DFT-PBE gives ZrWO5 (space group I4mm, tetragonal) a volume per atom of 19.9 Å3/atom.

rigid-ion Morse (force field) gives BST 50/50 (space group Imm2, orthorhombic) (remark: doubtful) a volume per atom of 12.5 Å3/atom.

DFT-PBEsol predicts that copper iron diselenide (space group R-3m, rhombohedral) (started as C2/m) has a volume per atom of 15.8 Å3/atom. When CuFeSe2 (P-42c) is measured, the volume is 21.12 Å³/atom (diffraction).

PET-OMat-S+D3(BJ) (machine-learned potential) predicts that HfZr2TiO8 (space group Cm, monoclinic) (+0.75% uniaxial strain along [100]) has a volume per atom of 13.6 Å3/atom.

DFT-PBEsol gives IrPt2NiSi4 (space group Pm) (+1% biaxial strain in the (010) plane) a volume per atom of 14.0 Å3/atom.

EAM (force field) gives Ni5Cu3Al4 (space group P3m1, trigonal) a volume per atom of 13.0 Å3/atom.

DFT-PBE predicts that SiGe (space group P3m1, trigonal) has a volume per atom of 22.1 Å3/atom.

RPBE gives CaCl2 (space group Fm-3m) a volume per atom of 27.1 Å3/atom. When CaCl2 (Pnnm) is measured, the volume is 28.09 Å³/atom (diffraction).

DFT-PBE predicts that CoNi2Cu4 (space group Imm2, orthorhombic) (+1.5% uniaxial strain along [010]) has a volume per atom of 11.5 Å3/atom.

CHGNet 0.3.0 (machine-learned potential) gives Cs2NaBiF6 (space group Fm-3m, cubic) a volume per atom of 20.2 Å3/atom. In the lab, it shows a volume of 19.40 Å³/atom (diffraction).

MACE-MPA-0 (machine-learned potential) gives TaGeSi (space group P4mm, tetragonal) a volume per atom of 15.5 Å3/atom.

PBE+D3 predicts that GaAlAsSb (space group P3m1, trigonal) (+3.6% uniaxial strain along [1-100]) has a volume per atom of 27.2 Å3/atom.

DFT-PBE predicts that AlB3N4 (space group P3m1, trigonal) (+2% biaxial strain in the (11-20) plane) has a volume per atom of 7.4 Å3/atom.

DFT-PBEsol predicts that cubic double perovskite Ba2CaOsO6 (+0.75% biaxial strain in the (111) plane) has a volume per atom of 14.6 Å3/atom. In the lab, unstrained Ba2CaOsO6 (Fm-3m) shows a volume of 14.60 Å³/atom (diffraction).

PET-OMat-S+D3(BJ) (machine-learned potential) predicts that potassium lutetium sulfide (space group R-3m, rhombohedral) (-1.5% biaxial strain in the (10-10) plane) has a volume per atom of 23.5 Å3/atom. In the lab, unstrained KLuS2 (R-3m) shows a volume of 24.61 Å³/atom (301 K, diffraction).

DFT-PBE predicts that ScGaAl2N4 (space group P3m1, trigonal) has a volume per atom of 11.9 Å3/atom.

PET-OMAD-S (machine-learned potential) predicts that CsTlF3 (space group Fm-3m, cubic) (-1.6% biaxial strain in the (110) plane) has a volume per atom of 21.3 Å3/atom.

PBE+U gives CsK3Mn2F12 (space group P-4m2, tetragonal) a volume per atom of 17.7 Å3/atom.

DFT-r2SCAN predicts that fcc metallic silver has a volume per atom of 17.3 Å3/atom. Measurements on Ag (Fm-3m) find a volume of 16.87 Å³/atom (diffraction).

PET-MAD-S 1.6 (machine-learned potential) gives LiPb (space group Amm2) a volume per atom of 23.3 Å3/atom. As measured, LiPb (R-3m) has a volume of 22.21 Å³/atom (diffraction).

DFT-PBE gives Al4PAs3 (space group Pmm2, orthorhombic) (+1% biaxial strain in the (001) plane) a volume per atom of 23.1 Å3/atom.

DFT-PBE predicts that PrFe4P6 (space group C2/c, monoclinic) has a volume per atom of 14.1 Å3/atom.

DFT-PBE predicts that CuInIr4O8 (space group F-43m) (+2.4% uniaxial strain along [110]) has a volume per atom of 12.7 Å3/atom.

AM05 gives Zn3Cd (space group I4/mmm, tetragonal) a volume per atom of 15.4 Å3/atom.